Calculated properties

paramontroseite vanadium(IV) oxide, +2.4% (010) biaxial strain, out-of-plane dimension fixed
functional: r2SCAN+rVV10
net magnetic moment μ: 0.33 μB per atom

HfZr4Zn (space group P4/mmm)
functional: LAK
remark: doubtful: it includes the strain energy of another functional's geometry
formation energy: -0.03 eV atom⁻¹

MgAgSn2 (space group P4/mmm)
functional: DFT (LDA)
mean atomic volume: 21.3 A^3/atom

BaSrS2O8 (space group #148), at p = 10 GPa
functional: hybrid DFT (HSE06)
mean atomic volume: 12.7 A^3/atom

RhCu5 (space group #65)
functional: hybrid DFT (HSE06)
mean atomic volume: 12.3 A^3/atom

TiRu3 (space group #221)
functional: DFT (LDA)
density of electronic states g(E) within roughly 0.2 eV on either side of the Fermi level: 1.190 states/eV per atom
⟨v_F⟩: 4.263 10⁵ m/s

Hf2PbAs3 (space group #115)
functional: DFT (PBEsol)
density of electronic states g(E) within roughly 0.4 eV on either side of the Fermi level: 0.399 states/eV per atom
highest Γ-point phonon frequency of the simulation cell: 228.8 1/cm

1T-platinum disulphide, under biaxial strain of +1.5% in the (10-10) plane
functional: HSE06+D3
mean atomic volume: 19.1 A^3/atom
experiment: unstrained PtS2 (P-3m1): volume = 18.26 Å³/atom (diffraction)

Cd2HgZnSe3S (space group #25), +2.4% (001) biaxial strain, out-of-plane dimension fixed
functional: DFT (PBEsol)
energy relative to the unstrained structure: 10.38 meV atom⁻¹
mean in-plane stress σ_∥ (positive = tensile): 2.550 GPa

CuAl (space group Pm)
functional: EAM (force field)
mean atomic volume: 14.5 A^3/atom
experiment: CuAl (C2/m): volume = 14.03 Å³/atom (diffraction)

gurimite (barium orthovanadate), at p = 8 GPa
functional: hybrid DFT (HSE06)
computed smallest valence-to-conduction band gap at the same k-point: 5.670 eV
experiment: Ba3V2O8 (R-3m) at ambient pressure: band gap = 3.8 eV (powder, diffuse reflectance)

Sc2SiSe (space group C2/m)
functional: HSEsol
density of electronic states g(E) within roughly 0.4 eV on either side of the Fermi level: 0.178 states/eV per atom

NaAgF6 (space group #148)
functional: DFT (PBEsol)
remark: doubtful: two programs disagree under PBEsol
ν (Hill average): 0.244
aggregate compressional wave velocity V_P: 2.398 km/s

GaAl3N4 (space group Amm2), +1% uniaxial strain along [100]
functional: DFT (r2SCAN)
energy relative to the unstrained structure: 1.032 meV atom⁻¹
axial stress under uniaxial loading (tensile positive): 3.153 GPa

AuGeP2 (space group #122)
functional: DFT (PBEsol)
B_0: 90 GPa

Ca2Ni3P4 (space group P-4m2)
functional: OFR2
density of electronic states g(E) within roughly 0.2 eV on either side of the Fermi level: 0.465 states/eV per atom

boron nitride (BN) (space group #216), +2.4% strain along [001], no Poisson relaxation
functional: optB88-vdW
computed smallest valence-to-conduction band gap at the same k-point: 8.619 eV
experiment: BN (hexagonal (h-BN), P63/mmc): smallest direct gap = 6.45 eV (film, doped, 300 K, photocurrent excitation spectroscopy)

NaCuAl2Se4 (space group #82)
functional: LC-ωPBE
B_0: 57 GPa

In2Ga3As4Sb (space group #160)
functional: DFT (r2SCAN)
lowest zone-centre optic mode frequency (negative when imaginary): 34.72 1/cm

PbMnBr2I2 (space group #12)
functional: HSE06+D3(BJ)
net magnetic moment μ: 0.83 μB per atom

Mg2Ge2PSb3 (space group #5)
functional: hybrid DFT (HSE06)
B_0: 50 GPa

NbPd2 (space group Immm)
functional: PET-OMAD-S (machine-learned potential)
mean atomic volume: 15.3 A^3/atom

RhCuAl2 (space group P4/mmm)
functional: DFT (r2SCAN)
polycrystalline transverse sound velocity: 3.108 km/s
θ_D from elastic constants: 439.9 K

Mg2Sc2MoWO8 (space group #12)
functional: DFT (LDA)
remark: not the ground state
computed energy band gap: 0.00 eV